Formula & Symmetry & System & Functional & Remark & ΔH$_{f}$ [eV per atom] & lab value \\
\hline
HfZrSe3Te & P21/m & sheet, 1 layer & PBE+D3(BJ) & - & -1.09 & - \\
VPd$_{3}$Ni$_{2}$Ge$_{3}$ & No. 38 & - & DFT-PBEsol & - & -0.34 & - \\
Co$_{4}$SiV & No. 26 & - & DFT-PBEsol & - & -0.37 & - \\
demicheleite-(Cl) (bismuth sulfochloride) & No. 62 & - & PBE+D3(BJ) & - & -0.80 & formation enthalpy = -207.5 kJ/mol (powder, 298 K, decomposition pressure measurements) \\
ordered Sn$_{0.25}$Ge$_{0.75}$Te & No. 160 & - & vdW-DF & doubtful: it includes the strain energy of another functional's geometry & -0.05 & - \\
KNaGe$_{7}$ & No. 156 & - & DFT (LDA) & doubtful: it includes the strain energy of another functional's geometry & 0.06 & - \\
ordered PbS$_{0.5}$Se$_{0.5}$ & No. 129 & - & DFT-PBEsol & - & -0.53 & - \\
rhombohedral scandium fluoride & No. 167 & - & SCAN & doubtful: it includes the strain energy of another functional's geometry & -4.27 & ScF3 (Pm-3m): formation enthalpy = -1630 kJ/mol (298 K, thermochemical tables) \\
In$_{3}$Al$_{2}$GaN$_{6}$ & No. 8 & - & PBEsol+D3 & - & -0.69 & - \\
Cs$_{3}$La$_{3}$Si$_{2}$I$_{4}$ & No. 9 & - & DFT-PBEsol & doubtful: it includes the strain energy of another functional's geometry & -0.95 & - \\
ordered Ge$_{0.5}$Si$_{0.5}$O$_{2}$ & No. 14 & - & MACE-MPA-0 (machine-learned potential) & - & -2.27 & - \\
W$_{2}$MoSi$_{4}$Ge$_{2}$ & No. 5 & - & PET-MAD-S 1.6+D3(BJ) (machine-learned potential) & - & -0.20 & - \\
ordered In$_{0.75}$Ga$_{0.25}$Te$_{0.5}$Se$_{0.5}$ & No. 8 & - & PBE+D3(BJ) & - & -0.37 & - \\
ordered W$_{0.5}$Mo$_{0.5}$Te$_{2}$ & No. 31 & - & PBE+D3(BJ) & - & -0.18 & - \\
LaFe$_{2}$AsN & No. 63 & - & DFT-PBEsol & - & -0.83 & - \\
TiSSe & No. 164 & ultrathin sheet, 1-layer-thick film & DFT (LDA) & doubtful: it includes the strain energy of another functional's geometry & -1.12 & - \\
PbFCl-type zirconium oxysulfide & - & - & revPBE & doubtful: it includes the strain energy of another functional's geometry & -2.43 & - \\
α-CsSnI3 & Pm-3m & - & optB88-vdW & - & -1.27 & - \\
Nb$_{4}$CrN$_{5}$ & No. 139 & - & SevenNet-0 (machine-learned potential) & not the ground state & -0.89 & - \\
ordered GaSe$_{0.5}$S$_{0.5}$ & No. 160 & - & MACE-MPA-0+D3(BJ) (machine-learned potential) & - & -0.64 & - \\
Ga$_{2}$Al$_{2}$GeO$_{8}$ & No. 12 & - & DFT-r2SCAN & - & -2.50 & - \\
Zr2AuSe4 & Fd-3m & - & DFT-PBE & doubtful: it includes the strain energy of another functional's geometry & -1.01 & - \\
Ti5AlI2 & I4/mmm & - & PET-OMat-S (machine-learned potential) & doubtful: it includes the strain energy of another functional's geometry & -0.34 & - \\
Ga6Te4SeS & - & sheet & PET-MAD-S 1.6 (machine-learned potential) & - & -0.51 & - \\
GaTe & - & sheet & DFT-PBE & - & -0.36 & - \\
TlPbI3 & Cmcm & - & DFT-PBE & - & -0.78 & - \\
Ta$_{3}$WGe$_{4}$Si$_{4}$ & No. 8 & - & MACE-MPA-0 (machine-learned potential) & - & -0.24 & - \\
InGa4Al3Sb4As4 & Pm & - & DFT-PBEsol & - & -0.19 & - \\
lithium arsenide & No. 225 & - & vdW-DF & doubtful: it includes the strain energy of another functional's geometry & -0.73 & Li3As (P63/mmc): formation enthalpy = -340 kJ/mol \\
Hf2Zr2TaNbN6 & C2 & - & revPBE & doubtful: it includes the strain energy of another functional's geometry & -1.50 & - \\
In4GaP5 & Imm2 & - & PET-OMat-S (machine-learned potential) & - & -0.26 & - \\
In2GaAl2P5 & R3m & - & PET-MAD-S 1.6 (machine-learned potential) & - & -0.52 & - \\